Simulation summary

## diamond cubic Si in Fd-3m
CHGNet 0.3.0 (machine-learned potential) results
polycrystalline shear modulus in the Voigt-Reuss-Hill approximation: 41.96 GPa
modulus of elasticity (Hill average): 104.9 GPa
single-crystal elastic constant C11: 118.3 GPa
single-crystal elastic constant C12: 45.74 GPa
single-crystal elastic constant C44: 46.24 GPa
Poisson's ratio (Voigt–Reuss–Hill average): 0.250
experiment: shear modulus = 65.97 GPa (298 K), Young's modulus = 160 GPa (diamond), C11 = 166 GPa (diamond, single crystal, pure), C12 = 63.9 GPa (diamond, single crystal, pure), C44 = 79.57 GPa (single crystal, 298 K), Poisson's ratio = 0.28 (298 K)

## bismuth monotelluride in F-43m, #216
PBE+D3 results
formation enthalpy: 0.23 eV/atom
experiment: BiTe (P-3m1): formation enthalpy = -34 kJ/mol (298 K, EMF of concentration cells)

## Si2GeSn in R3m, #160
GFN1-xTB (tight binding) results
remark: without LO-TO splitting
ω_max(Γ): 380 cm-1

## Nb3Mo3AgAl in Pmm2, #25
LDA results
average DOS within approximately ±0.2 eV of the Fermi level: 1.086 states/eV per atom

## InAg3Se2 in Pmmm, #47
LDA results
V/N: 24.0 Å3/atom

## Mg2SnGeO6 in R3, #146
r²SCAN results
orientationally averaged effective hole mass (harmonic average): 1.874 m_e

## Ga2AlP3 in I-4m2, #119
GFN1-xTB (tight binding) results
V/N: 22.1 Å3/atom

## AgAl in R-3m, #166, initially CuPt-type
LDA results
average DOS within approximately ±0.2 eV of the Fermi level: 0.350 states/eV per atom